Computed values

YPd5Al2 (space group I4/mmm, tetragonal), under 10 GPa by r²SCAN => lattice parameter along the a axis 4.036 angstrom, unit-cell edge length c 14.58 angstrom, density ρ 9.439 g/cm³, nearest-neighbor distance averaged over all atoms 2.604 angstrom, minimum first-shell coordination distance d_min of Al 2.520 angstrom, largest Al–ligand distance in the first coordination shell 2.855 angstrom [experiment: YPd5Al2 (tetragonal ZrNi2Al5-type, I4/mmm) at ambient pressure: a = 4.121, c = 14.822 Å (powder, X-ray diffraction)]
Li3SbO4 (lithium orthoantimonate) (space group I4/mmm, tetragonal) by SevenNet-0 (machine-learned potential) => lowest zone-centre optic mode frequency (negative when imaginary) -132.1 cm^-1
Ag2HgSiSTe3 (space group Cm, monoclinic) by GGA-PBEsol => average volume per atom 28 A^3/atom
9R-ZnS (space group R3m) by Stillinger-Weber (force field) => elastic stiffness coefficient c44 20.48 GPa, Poisson's ratio (Hill) 0.372, longitudinal sound speed in the polycrystalline material 5.162 km/s, aggregate shear-wave velocity VS 2.329 km/s, Debye temperature (elastic) 289.2 K [experiment: ZnS (cubic, F-43m): Debye temperature 315 K (300 K); ZnS (phase not stated): Poisson's ratio 0.29 (CVD), longitudinal speed of sound 5.47 km/s; ZnS (sphalerite, F-43m): transverse speed of sound 2.56 km/s (mean value for mineral)]
Ti3FePdNi3 (space group P4mm, tetragonal) by PBEsol+DMFT => max. long-lived d moment (PM state) 2.536 μB, maximum equal-time d-shell moment 2.750 μB
SrPtSi3 (space group I4mm, tetragonal) by PET-OMat-S (machine-learned potential) (remark: without LO-TO splitting) => highest-frequency Γ mode without LO–TO splitting 359 cm^-1
LiYCu4 (space group F-43m, cubic) by PET-MAD-S 1.6 (machine-learned potential) => shear modulus (VRH average) 33.15 GPa, Young's modulus E in the Hill approximation 88.63 GPa, elastic stiffness coefficient c11 123.4 GPa, elastic stiffness coefficient c12 74.05 GPa, elastic stiffness coefficient c44 40.37 GPa, Poisson's ratio (Hill) 0.337
VF3 (vanadium(III) fluoride), atomically thin sheet by r²SCAN => density of electronic states g(E) within roughly 0.2 eV on either side of the Fermi level 0.488 states/eV per atom, spin polarization near the Fermi level 100 %
SrCrO4 (strontium chromate) (space group Pnma, orthorhombic) by SG4 => median optical transition energy 5.868 eV
Cu3Sn2Sb (space group P4/mmm, tetragonal) by PET-OMAD-S (machine-learned potential) => average volume per atom 18 A^3/atom
wurtzite GaSb (space group P63mc) by GGA-PBEsol => bulk modulus K 51 GPa [experiment: GaSb (F-43m): bulk modulus 56 GPa (polycrystal, 298 K)]
Gd2Fe2O3Se2 (space group I4/mmm, tetragonal) by GGA-PBEsol => heat of formation -1.9 eV per atom